{"compound": "LiAl₂B₆", "space_group": "P6/mmm", "method": "DFT-HSE06", "remark": "without LO-TO splitting", "highest-frequency Γ mode without LO–TO splitting [cm^-1]": 943}
{"compound": "CdAlBr₅", "space_group": "Immm", "method": "PET-MAD-S 1.6 (machine-learned potential)", "remark": "without LO-TO splitting", "highest-frequency Γ mode without LO–TO splitting [cm^-1]": 306}
{"compound": "SiO2", "space_group": "P21/c", "method": "DFT-PBEsol", "remark": "without LO-TO splitting", "highest-frequency Γ mode without LO–TO splitting [cm^-1]": 1220, "measured": "SiO2 (P42/mnm): highest zone-centre phonon = 966.2 cm⁻¹ (Raman)"}
{"compound": "Mg₂Cu₂BiSb", "space_group": "P4̄m2", "method": "DFT-HSE06", "remark": "without LO-TO splitting", "highest-frequency Γ mode without LO–TO splitting [cm^-1]": 218}
{"compound": "Al₄V₃C₆", "space_group": "R3̄m", "method": "SevenNet-l3i5 (machine-learned potential)", "remark": "without LO-TO splitting", "highest-frequency Γ mode without LO–TO splitting [cm^-1]": 879}
{"compound": "KAuBa₂Sb₂", "space_group": "P6̄m2", "method": "SevenNet-l3i5 (machine-learned potential)", "remark": "without LO-TO splitting", "highest-frequency Γ mode without LO–TO splitting [cm^-1]": 109}
{"compound": "MnPtFe6", "space_group": "P-6m2", "method": "DFT-PBEsol", "remark": "doubtful; without LO-TO splitting", "highest-frequency Γ mode without LO–TO splitting [cm^-1]": 314}
{"compound": "Mn₂Fe₅Pd₃", "space_group": "P2/m", "method": "MACE-MPA-0 (machine-learned potential)", "remark": "without LO-TO splitting", "highest-frequency Γ mode without LO–TO splitting [cm^-1]": 246}